DFT results

| Crystal | Symmetry | System | Method | Remark | Result | measured |
|---|---|---|---|---|---|---|
| tetragonal CsF₂ | I4/mmm | - | r²SCAN | - | vibrational free energy (50 K) 23 meV/atom; vibrational free energy (100 K) 16 meV/atom; vibrational free energy (200 K) -12 meV/atom; vibrational free energy (298 K) -51 meV/atom; vibrational free energy (600 K) -214 meV/atom; vibrational free energy (1000 K) -489 meV/atom | - |
| tetragonal BaPr₂PdO₅ | P4/mbm | - | r²SCAN | - | strongest infrared line 577 cm-1; strongest infrared line's intensity 1489 km/mol; total infrared intensity 7243 km/mol; highest polar longitudinal frequency 680 cm-1 | - |
| rhombohedral TlAcI | R3̄m | temperature: 600 K | r2SCAN+rVV10 | - | lattice thermal conductivity (a) 1.3 W/(m K); lattice thermal conductivity (b) 1.3 W/(m K); lattice thermal conductivity (c) 0.31 W/(m K) | - |
| ZnMnCr4Te8 | F-43m | - | r2SCAN+rVV10 | - | net moment 1.2 μB/atom | - |
| trigonal Sr₃Cu₂Zn₂As₄ | P3̄m1 | temperature: 300 K | r²SCAN | - | median free path (heat carriers) 33 nm; median speed (heat carriers) 2.3 km/s; median lifetime (heat carriers) 14 ps | - |
| cubic Fe₁₃Ge₃ | Pm3̄m | - | r²SCAN | - | highest mode slope 3.4 cm-1/GPa; highest mode Gruneisen parameter 1.81; least Gruneisen parameter of modes from 50 cm-1 1.3; bulk modulus 161 GPa | - |
| triclinic SrGeO₃ (strontium germanate) | P1̄ | electrons in the conduction band | HSE06 | - | Seebeck coefficient at 900 K (doping 1e+18 per cm³) -527 μV/K; Seebeck coefficient at 900 K (doping 1e+19 per cm³) -330 μV/K; Seebeck coefficient at 900 K (doping 1e+20 per cm³) -150 μV/K | - |
| CdBe4Te5 | I-4m2 | at 300 K | r2SCAN+rVV10 | - | lattice thermal conductivity (a) 14 W/(m K); lattice thermal conductivity (b) 14 W/(m K); lattice thermal conductivity (c) 5.2 W/(m K) | - |
| rhombohedral KNdS₂ | R3̄m | - | r2SCAN+rVV10 and r2SCAN | - | mean longitudinal polar phonon 35 meV | - |
| tetragonal UFe₄Al₈ | I4/mmm | - | GGA-PBEsol | - | electron phonon coupling lambda (carriers by spin, minority) 0.25; transport electron phonon coupling (carriers by spin, minority) 0.24 | - |
| monoclinic Ga₇BN₈ | Cm | - | r²SCAN | - | elastic constant (C46) 7.0 GPa | - |
| K2NiF4-type strontium orthotitanate | - | holes | r2SCAN with spin–orbit coupling | - | Seebeck coefficient at 900 K (doping 1e+18 per cm³) 853 μV/K; Seebeck coefficient at 900 K (doping 1e+19 per cm³) 655 μV/K; Seebeck coefficient at 900 K (doping 1e+20 per cm³) 457 μV/K; Seebeck coefficient at 900 K (doping 1e+21 per cm³) 265 μV/K | - |
| AlPO4 | P63mc | - | r²SCAN | has imaginary modes | electronic permittivity 1.95; refractive index 1.40; birefringence 0.002; reflectance below the gap 0.027; electronic polarisability 6.04 Å³ per formula unit; highest polar longitudinal frequency 1289 cm-1 | AlPO4 (P3221): electronic permittivity 2.32 (in the basal plane, optical value quoted from Weber's handbook); AlPO4 (berlinite, P3121): refractive index 1.524 (mean of ordinary and extraordinary indices, wavelength not clearly stated) |
| α-PbO2-type magnesium fluoride | - | - | r²SCAN | - | highest phonon frequency 625 cm-1; highest longitudinal phonon frequency at gamma 625 cm-1; mean phonon frequency 327 cm-1; Debye temperature of the mean phonon frequency 627 K; widest phonon gap 0 cm-1; zero point energy 60.8 meV/atom | MgF2 (tetragonal, P42/mnm): Debye temperature 535 K (single crystal) |
| triclinic ordered Sb₂Se₀.₇₅S₂.₂₅ | P1̄ | electrons in the conduction band | HSE06 | - | highest power factor over relaxation time (300 K) 13 ×10¹⁰ W/(m K² s); highest power factor over relaxation time (600 K) 24 ×10¹⁰ W/(m K² s); highest power factor over relaxation time (900 K) 32 ×10¹⁰ W/(m K² s) | - |
| monoclinic Gd₂Cl₃ (gadolinium sesquichloride) | C2/m | temperature: 300 K | r2SCAN+rVV10 | - | frequency below which heat is carried (50%) 42 cm-1; frequency below which heat is carried (90%) 90 cm-1 | - |
| BaSn(BO3)2 | R-3 | electrons | HSE06 with spin–orbit coupling | - | highest power factor over relaxation time (300 K) 3.8 ×10¹⁰ W/(m K² s); highest power factor over relaxation time (600 K) 12 ×10¹⁰ W/(m K² s); highest power factor over relaxation time (900 K) 22 ×10¹⁰ W/(m K² s) | - |
| tetragonal MgBeSi₂As₄ | I4̄ | temperature: 600 K | r²SCAN | - | lattice thermal conductivity 13 W/(m K); isotopically pure lattice thermal conductivity 13 W/(m K); lattice thermal conductivity in 100 nm grains 6.8 W/(m K); lattice thermal diffusivity 6.9 mm²/s; isochoric heat capacity 1.88 MJ/(m³ K); heat capacity weighted anharmonic linewidth percent of frequency 1.2 | - |
| monoclinic C₉H₉Br₂CuN₂ | C2/m | electrons in the conduction band | r2SCAN with spin–orbit coupling | The undoped crystal's own electrons and holes change the coefficient by 10 μV/K or more up to 10¹⁹ per cm³ at 300 K, up to 10²⁰ at 600 K and up to 10²¹ at 900 K, and the second set's often at heavier doping and lower temperature too. Those values hang on the gap, and on giving electrons and holes the same relaxation time. r2SCAN usually makes a gap too narrow. HSE06 gives these bands a gap of 1.19 eV | highest power factor over relaxation time (300 K) 6.2 ×10¹⁰ W/(m K² s); highest power factor over relaxation time (600 K) 6.7 ×10¹⁰ W/(m K² s); highest power factor over relaxation time (900 K) 6.0 ×10¹⁰ W/(m K² s) | - |
| half-Heusler FeZrTe | - | electrons in the conduction band | HSE06 with spin–orbit coupling | - | Seebeck coefficient at 300 K (doping 1e+18 per cm³) -641 μV/K; Seebeck coefficient at 300 K (doping 1e+19 per cm³) -444 μV/K; Seebeck coefficient at 300 K (doping 1e+20 per cm³) -253 μV/K; Seebeck coefficient at 300 K (doping 1e+21 per cm³) -113 μV/K | - |
| orthorhombic ZrCr₂ | Cmcm | - | r²SCAN | - | percent change of axes for 1 percent of volume (a) 0.31; percent change of axes for 1 percent of volume (b) 0.31; percent change of axes for 1 percent of volume (c) 0.39 | - |
| tetragonal CuGa₃P₂Se₂ | P4̄m2 | holes | HSE06 with spin–orbit coupling | - | highest power factor over relaxation time (with a coefficient of at least 100 microvolt per K, 300 K) 12 ×10¹⁰ W/(m K² s) | - |
| orthorhombic Zn₂InTaN₄ | Pmn2₁ | - | r²SCAN | - | elastic constant (C11) 258 GPa; elastic constant (C12) 124 GPa; elastic constant (C13) 113 GPa; elastic constant (C22) 233 GPa; elastic constant (C23) 105 GPa; elastic constant (C33) 249 GPa | - |
| orthorhombic PbGa₂O₄ | Ama2 | - | r²SCAN | signs depend on the cell's orientation | second-harmonic coefficient (d33) 5.20 pm/V; second-harmonic coefficient (d32) -1.73 pm/V; second-harmonic coefficient (d31) 0.24 pm/V | - |
| rhombohedral Sr₃GeN₃ | R3̄ | electrons in the conduction band | r2SCAN with spin–orbit coupling | The undoped crystal's own electrons and holes change the coefficient by 10 μV/K or more up to 10¹⁹ per cm³ at 600 K and up to 10²⁰ at 900 K, and the second set's often at heavier doping and lower temperature too. Those values hang on the gap, and on giving electrons and holes the same relaxation time. r2SCAN usually makes a gap too narrow. HSE06 gives these bands a gap of 0.79 eV | Seebeck coefficient at 600 K (doping 1e+18 per cm³) -127 μV/K; Seebeck coefficient at 600 K (doping 1e+19 per cm³) -341 μV/K; Seebeck coefficient at 600 K (doping 1e+20 per cm³) -193 μV/K; Seebeck coefficient at 600 K (doping 1e+21 per cm³) -55 μV/K | - |
| YWO4 | C2 | - | r2SCAN+U | - | energy of formation -2.9 eV/atom | - |
| PbSb2Te4 | R-3m | - | r2SCAN+rVV10 | - | rms displacement along one axis at 0 K (Pb) 0.040 Å; rms displacement along one axis at 0 K (Sb) 0.045 Å; rms displacement along one axis at 0 K (Te) 0.041 Å | - |
| monoclinic Co(VO)₂(PO₄)₂ | P2₁/c | - | r2SCAN+U | - | volume 11 Å³/atom | - |
| MgCN2 | R-3m | electrons | r2SCAN with spin–orbit coupling | - | highest power factor over relaxation time (300 K) 15 ×10¹⁰ W/(m K² s); highest power factor over relaxation time (600 K) 41 ×10¹⁰ W/(m K² s); highest power factor over relaxation time (900 K) 72 ×10¹⁰ W/(m K² s) | - |
| half-Heusler GdNiSb | - | temperature: 600 K | r²SCAN | - | lattice thermal conductivity 3.2 W/(m K); isotopically pure lattice thermal conductivity 3.2 W/(m K); lattice thermal conductivity in 100 nm grains 2.7 W/(m K); lattice thermal diffusivity 1.7 mm²/s; isochoric heat capacity 1.90 MJ/(m³ K); heat capacity weighted anharmonic linewidth percent of frequency 2.9 | - |
| triclinic Ba₂VO₂F₅ | P1̄ | holes | r2SCAN with spin–orbit coupling | The holes are so heavy that they may hop rather than move in bands, which the calculation assumes | Seebeck coefficient at 600 K (doping 1e+18 per cm³) 785 μV/K; Seebeck coefficient at 600 K (doping 1e+19 per cm³) 587 μV/K; Seebeck coefficient at 600 K (doping 1e+20 per cm³) 388 μV/K; Seebeck coefficient at 600 K (doping 1e+21 per cm³) 187 μV/K | - |
| orthorhombic Nb₂Co₇ | Fmmm | - | r²SCAN | - | mean phonon frequency (Nb) 150 cm-1; mean phonon frequency (Co) 198 cm-1 | - |